Computed values

Crystal, Symmetry, System, lab value, Theory, Remark, Result
Mg3Al2N4, C2/c, +1.5% uniaxial strain along [001], -, PBE0, -, computed minimum direct energy gap 4.538 eV
Al1 As1 Ga2 Sb2, P3m1, -, -, PBEsol, -, minimum optical phonon frequency ω_min at the Γ point (imaginary modes negative) 40.70 cm^-1
S2 Sc2 Sn1 Te2, I4̄m2, -, -, PBE, -, volume per atom 26.8 A^3/atom
C15 CaPt₂, -, under 1.5 GPa, -, PBE, -, volume per atom 18.9 A^3/atom
copper indium gallium telluride Cu₂InGaTe₄, I4̄, -, -, rSCAN, doubtful: it includes the strain energy of another functional's geometry, ΔEf -0.36 eV/atom
Mg2CdZn2Te5, Imm2, -1.5% biaxial strain in the (010) plane, -, r2SCAN, -, volume per atom 31.3 A^3/atom
indium gallium aluminum phosphide InGaAlP₃, P3m1, -, -, GW (G₀W₀@LDA), -, computed VBM–CBM gap 1.62 eV
CuAl₅ intermetallic, P3̄m1, -4.5% uniaxial strain parallel to [0001], -, optB86b-vdW, doubtful, DOS within ~0.4 eV of EF 0.340 states/eV per atom; E(ε) − E(0) 5.113 meV per atom
MgCu₆Zn intermetallic, P4/mmm, (110) plane strained biaxially by -1.6%, -, PBEsol, -, "DOS within ~0.2 eV of EF 0.290 states/eV per atom; E(ε) − E(0) 5.152 meV per atom; average in-plane normal stress (+ tensile, − compressive) -3.998 GPa"
B1 In1 N6 Sc4, P3m1, -, -, PET-OMat-S (machine-learned potential), -, ΔEf -1.05 eV/atom
Mg1 O1 S1 Sr1, R3m, -, -, PBE, -, computed minimum direct energy gap 2.274 eV
Pt1 S1 Se1, C2, -, -, PBE+D3(BJ), -, computed VBM–CBM gap 0.00 eV
gallium nitride, -, (0001) plane strained biaxially by +4.5%, unstrained GaN (P63mc): volume 11.52 Å³/atom (diffraction), r2SCAN, -, volume per atom 12.2 A^3/atom
Al1 As2 B4 N3, Cm, -, -, rev-vdW-DF2, -, mh* (harmonic average over directions) 0.447 m0
L12 PdCu3, Pm-3m, "+2% biaxial strain in the (111) plane, other dimensions held", -, MEAM (force field), without LO-TO splitting, top zone-centre optical mode 191 cm^-1
wurtzite-stannite copper zinc silicon sulfide, -, "(001) in-plane biaxial strain of -3.6%, no out-of-plane cell relaxation", -, PBEsol, -, "average in-plane normal stress (+ tensile, − compressive) -8.605 GPa"